Calculated properties

PtCoSi4 (R-3m) / PBEsol / density of states within about 0.2 eV of the Fermi level 0.196 states/eV per atom
Mn₆ZnGaN₂ (manganese zinc gallium nitride) (Fm-3m, No. 225) / PET-OMat-S (machine-learned potential) / formation energy -0.31 eV per atom
Zn₂SeTe (R3m, No. 160), ε_biax = +0.5% in the (0001) plane / LDA / volume 25.1 Å³ per atom
anatase-type SnO₂ / HSE06@PBE / calculated smallest direct gap 3.788 eV; vs experiment: SnO2 (P42/mnm): band gap 3.6 eV (300 K, optical)
TiMo₄Te₆Se₄ (P3m1, No. 156) / rev-vdW-DF2 / formation energy -0.33 eV per atom
Zr2Cd (I4/mmm) / PET-OMAD-S (machine-learned potential) / lowest optical phonon at the zone centre (negative if imaginary) 97.89 cm⁻¹
PdNiSi₂ (palladium nickel silicide) (P2₁/m, No. 11) / MACE-MPA-0 (machine-learned potential) / volume 13.4 Å³ per atom
WMoC (tungsten molybdenum carbide) (P3m1, No. 156), uniaxially strained by -3% along [1-100] / WC / volume 12.2 Å³ per atom
ScBiO2S (I4mm) / PBEsol (remark: without LO-TO splitting) / highest zone-center phonon 531 cm⁻¹
H₄MgZnO₄ (C2/m, No. 12), uniaxially strained by +0.75% along [010] / PET-OMat-S+D3(BJ) (machine-learned potential) / volume 8.1 Å³ per atom
AgNS2 (Imm2) / r2SCAN+D3(BJ) / lattice constant a 2.800 Å / lattice constant b 9.666 Å / lattice constant c 5.212 Å / density 4.378 g/cm³ / mean distance to the nearest neighbour 1.772 Å / shortest distance from Ag to its first shell of neighbours 2.135 Å
tetragonal CsAuI₃, under biaxial strain of +2.4% in the (100) plane, other dimensions fixed / MACE-MPA-0+D3(BJ) (machine-learned potential) / energy relative to the unstrained cell 3.662 meV/atom / mean in-plane stress, positive in tension 0.557 GPa